First-principles data

Measurements on ZrS3 (P21/m) find a formation enthalpy of -619.8 kJ/mol (powder, assessed value from Chemical Thermodynamics of Zirconium). We ran HSEsol on ZrS3 (zirconium trisulfide) (P2_1/m, No. 11) and found that its formation energy is -1.43 eV/atom.
When Tl3VS4 (I-43m) is measured, the band gap is 1.8 eV. When Tl3VS4 (thallium vanadium sulfide) (I-43m, No. 217) (at the r2SCAN+rVV10 geometry) is calculated with G0W0 from r2SCAN, plus r2SCAN's shift by spin-orbit coupling, the calculated band gap is 2.86 eV.
We ran B3LYP on orthorhombic beryllium silicon nitride and found that its calculated band gap is 7.19 eV.
We ran AM05 on CsMnBr3 (cesium manganese bromide) (P6_3/mmc, No. 194) and found that its bulk modulus is 11 GPa.